Task: estimate the GGA-PBEsol result for ZrSi2 (Cmcm) (-3% biaxial strain in the (001) plane).
Answer: volume 15.6 Å³/atom
Measurements on unstrained ZrSi2 (Cmcm) find a volume of 16.71 Å³/atom (diffraction).

Task: estimate the r²SCAN result for tetragonal Pt₂ZrSr (#123) (remark: without LO-TO splitting).
Answer: highest zone-center phonon 191 cm-1

Q: What does HSE give for orthorhombic AlAg₂Ca₂ (#71)?
A: The elastic Debye temperature is 263.9 K.

Task: estimate the PET-OMat-S (machine-learned potential) result for orthorhombic Pd₂B (#58).
Answer: lowest optical phonon at the zone centre (negative if imaginary) 72.56 cm⁻¹

Q: What does SG4 give for trigonal SnLi₂F₆ (#162)?
A: The formation energy is -2.68 eV/atom.

Q: What does PET-OMat-S (machine-learned potential) give for orthorhombic ordered Cs₀.₅Rb₁.₅NiO₂ (#38)?
A: The volume is 24.5 Å³/atom.

Task: estimate the r2SCAN+D3(BJ) result for NbW2S4Te2 (Cm) (at 1.5 GPa).
Answer: density of states within about 0.2 eV of the Fermi level 0.364 states/eV per atom

Q: What does HSE give for cubic OsSrK₂O₆ (#225)?
A: The electron effective mass is 0.85 m_e.